DFT results

Compound	Space group	Case	Functional	Remark	Result	lab value
orthorhombic Ge1 Si1 Sr1 Zn2	#42	-	AM05	-	density of states within about 0.4 eV of the Fermi energy 0.227 states/eV per atom	-
monoclinic Ge1 In2 S6 Si1	#8	-	MACE-MPA-0+D3(BJ) (machine-learned potential)	-	V/N 22.5 Å^3/atom	-
orthorhombic Al1 Cu1 Pt1 Ru1	#47	-	r2SCAN	-	density of states within about 0.2 eV of the Fermi energy 0.742 states/eV per atom; average Fermi velocity 3.197 10⁵ m/s	-
tetragonal H2 S1 Sr2	#139	-	PET-MAD-S 1.6 (machine-learned potential)	without LO-TO splitting	highest Γ-point phonon frequency 1005 cm^-1	-
orthorhombic Al1 Pd2	#36	-	PBEsol	-	V/N 14.7 Å^3/atom	-
tetragonal Co1 Mg1 O2	#123	-	LDA	not the ground state	density of states within about 0.2 eV of the Fermi energy 1.097 states/eV per atom; average Fermi velocity 1.658 10⁵ m/s; electron spin polarization in an energy window around EF -69.28 %; max. atomic spin moment ms 1.987 μB	-
cubic Mg1 O1 Sc3	#221	-	PBEsol	-	incompressibility 91 GPa	-
CsCl-type PdCu	-	-	SCAN	-	V/N 13.2 Å^3/atom	volume = 13.34 Å³/atom (diffraction)
orthorhombic Mo5 Ti3	#65	-	r2SCAN	-	density of states within about 0.2 eV of the Fermi energy 1.236 states/eV per atom	-
SeTe2	P1	-	rVV10	doubtful: the cells may differ in a second way, such as a distortion that only some of them made, so their differences needn't come from the stated change	minimum optical phonon frequency ω_min at the Γ point (imaginary modes negative) 45.49 cm^-1	-
orthorhombic Al3 As1 In1 P3	#25	+1.5% biaxial strain in (001), no Poisson relaxation	HSE06	-	calculated band gap Eg 2.18 eV	-
V4Se3S5	Cm	-	rev-vdW-DF2	-	magnetic moment 0.24 μB/atom	-
Mg4PtZnGe2	P-6m2	-	PET-OMat-S (machine-learned potential)	without LO-TO splitting	highest Γ-point phonon frequency 305 cm^-1	-
orthorhombic Ag2 Ge4 Pd1 Pt1 Sr2	#21	-	HSE06	-	incompressibility 79 GPa	-
A-type Y₂O₃	#164	sheared by +5.4% between the [0001] and [112̄0] axes	r²SCAN+D3(BJ)	-	calculated minimum direct band gap 5.139 eV	unstrained Y2O3 (Ia-3): band gap = 5.5 eV
tetragonal As1 Ga1	#136	+1.2% (001) biaxial strain	LDA	-	V/N 23.9 Å^3/atom	unstrained As1 Ga1 (F-43m): volume = 22.59 Å³/atom (diffraction)
CaAl2O4	P21/m	+1.2% uniaxial strain along [100]	PBEsol	-	V/N 10.4 Å^3/atom	unstrained CaAl2O4 (P21/c): volume = 12.76 Å³/atom (diffraction)
rhombohedral Sb4 Se1 Te5	#166	-	r²SCAN+rVV10	doubtful: the gap is so narrow that the bands may be inverted	reciprocal of the direction-averaged inverse hole effective mass 0.079 m₀	-
trigonal Ag2 F6 Te1	#162	-	r2SCAN	doubtful: it relaxed to a cell whose proportions differ from the given one's by over 8%	electron band mass 0.58 m₀	-
monoclinic Ge3 Si4 Sn1	#8	-3% (001) biaxial strain	SCAN+rVV10	-	density of states within about 0.2 eV of the Fermi energy 0.036 states/eV per atom	-
Hg4STe3	Cm	-	optB88-vdW	-	V/N 32.6 Å^3/atom	-
tetragonal Nb1 O6 Pb2 Ti1	#123	+2% biaxial strain in (001), no Poisson relaxation	r2SCAN	-	average nearest-neighbor distance ⟨dNN⟩ 2.163 Å; distance from niobium to the closest atom in its first coordination shell 2.015 Å; longest Nb bond length in the first coordination shell 2.041 Å	-
RhAsSe	P213	-	DD-RSH-CAM+SOC	-	calculated minimum direct band gap 1.739 eV	-
cubic Au2 Ga1 Mn1	#225	same cell size and shape as MnCu₂Ga	OFR2	-	density of states within about 0.2 eV of the Fermi energy 0.320 states/eV per atom; average Fermi velocity 8.610 10⁵ m/s; electron spin polarization in an energy window around EF -12.08 %; max. atomic spin moment ms 3.326 μB	-